Computed values

PBE run on zinc thioaluminate (space group Fd-3m) finished: volumetric mass density = 3.206 g/cm3, average nearest-neighbor distance = 2.374 Å, cell length a = 10.09 Å, average distance from the Zn site to its 4 nearest neighbors = 2.353 Å; vs expt.: density 3.28 g/cm³ (spinel, X-ray density), a = 10.009 Å (α, spinel, single crystal)
PBEsol run on C-type lanthana, (111)-plane biaxial strain: +2.4% finished: atomic volume = 18 Å³/atom; vs expt.: unstrained La2O3 (Ia-3): volume 18.62 Å³/atom (diffraction)
TPSS run on LuGaO3 (space group P63/mmc), +1% biaxial strain in the (0001) plane (remark: doubtful) finished: strain energy per atom = 1.491 meV atom⁻¹, ⟨σ∥⟩ (tension positive) = 2.145 GPa
rev-vdW-DF2 run on PbGe5C2 (space group P3m1) finished: cell length a = 3.537 Å, cell parameter along the c axis = 27.92 Å, volumetric mass density = 6.525 g/cm3, average nearest-neighbor distance = 2.205 Å, smallest first-neighbour distance of carbon = 1.979 Å, maximum distance from C to its first-shell neighbors = 2.230 Å
PBEsol run on Sr2RuBiO6 (space group P4/mmm), lattice fixed to that of Sr2RuNbO6 finished: net magnetization = 0.1 μ_B/atom
PBEsol run on YSc2N3 (space group P-3m1) finished: electronic DOS g(EF) = 0.023 states/eV per atom
r²SCAN run on TiRuO3 (space group R3c) finished: atomic volume = 10 Å³/atom
HSEsol run on Pb8S3Se5 (space group P2/m) finished: theoretical min. direct gap = 0.555 eV
PBE+U run on Li3As2SbO6 (space group C2/m) finished: CBM effective mass = 0.42 m_0
SevenNet-l3i5 (machine-learned potential) run on MoPtTe4 (space group P2/m) (remark: doubtful: it includes the strain energy of another functional's geometry) finished: formation energy per atom = -0.3 eV/atom
GW (G0W0 from PBE) run on α-sodium hydroxide (space group Cmcm), (001)-plane biaxial strain: +4.5% finished: theoretical min. direct gap = 5.554 eV
r²SCAN run on MgAl (space group Fd-3m) finished: mean density of states in a window of roughly ±0.2 eV centred on EF = 0.410 states/eV per atom, mean carrier speed at the Fermi energy = 10.49 10⁵ m/s
PBE run on Co3Te4 (space group Fd-3m), (001)-plane biaxial strain: +2% finished: atomic volume = 21 Å³/atom
PBEsol run on HfSeTe, free-standing 2D crystal, under an in-plane biaxial strain of +1.5% finished: mean density of states in a window of roughly ±0.2 eV centred on EF = 0.183 states/eV per atom, strain energy per atom = 3.963 meV atom⁻¹, average in-plane stress (tensile positive) = 1.060 N/m
HSE06@PBE run on Ge3Si3N8 (space group R3), (0001)-plane biaxial strain: +0.8% finished: theoretical min. direct gap = 4.616 eV
SevenNet-0 (machine-learned potential) run on Si3Sb4 (space group Fd-3m) finished: formation energy per atom = 0.3 eV/atom
PET-OMat-S (machine-learned potential) run on ilmenite nickel(II) titanate, (0001)-plane biaxial strain: -1.2% finished: strain energy per atom = 3.449 meV atom⁻¹, ⟨σ∥⟩ (tension positive) = -4.498 GPa
LAK run on NbV (space group Cmmm), +2.4% biaxial strain in the (010) plane finished: mean density of states in a window of roughly ±0.2 eV centred on EF = 1.692 states/eV per atom, mean carrier speed at the Fermi energy = 3.735 10⁵ m/s, strain energy per atom = 11.71 meV atom⁻¹, ⟨σ∥⟩ (tension positive) = 3.509 GPa
rev-vdW-DF2 run on GaAlO3 (space group Cm), +3% uniaxial strain along [001] finished: CBM effective mass = 0.31 m_0
PBE run on PbSiCSn (space group Pmm2) finished: atomic volume = 24 Å³/atom
LDA+SOC run on WMoTe4, free-standing 2D crystal, under an in-plane biaxial strain of +2.4% finished: ionization potential = 5.0 eV
PBEsol run on K5AuAs2 (space group P6_3/mmc) (remark: doubtful) finished: directional harmonic mean hole mass ⟨1/mh*⟩⁻¹ = 2.405 m_0
PET-OMat-S+D3(BJ) (machine-learned potential) run on AlGa5N6 (space group P-6m2) (remark: without LO-TO splitting) finished: highest Γ-point phonon frequency = 782 cm-1
SevenNet-l3i5 (machine-learned potential) run on LiCuPbN2 (space group P-4m2) finished: atomic volume = 14 Å³/atom
HSE06 run on Al3PAsSb (space group P3m1) finished: theoretical band gap = 1.2 eV
PET-OMat-S (machine-learned potential) run on La4CdOS6 (space group P6_3mc) finished: bulk modulus = 67 GPa
PBE run on lead hexachloroplatinate (space group R-3m) finished: volumetric mass density = 3.638 g/cm3, average nearest-neighbor distance = 2.423 Å, cell length a = 11.63 Å, cell parameter along the c axis = 7.183 Å, mean first-shell distance ⟨R⟩ for the Cl site = 2.350 Å
PBE run on TiGe2TaO6 (space group Fm-3m) (remark: doubtful: it includes the strain energy of another functional's geometry) finished: formation energy per atom = -2.0 eV/atom
LDA run on CoNiO2 (space group P2/m), -2.4% biaxial strain in the (001) plane finished: theoretical band gap = 0.0 eV
PBE run on Fe2PtNi9 (space group P4/mmm) finished: net magnetization = 0.9 μ_B/atom
r²SCAN run on PbZn4SeTe4 (space group R3m) finished: volumetric mass density = 5.811 g/cm3, average nearest-neighbor distance = 2.639 Å, cell length a = 4.290 Å, cell parameter along the c axis = 56.90 Å, average distance from the Zn site to its 4 nearest neighbors = 2.617 Å
MEAM (force field) run on Fe5Co3 (space group Cmmm), (001)-plane biaxial strain: +0.75% finished: atomic volume = 12 Å³/atom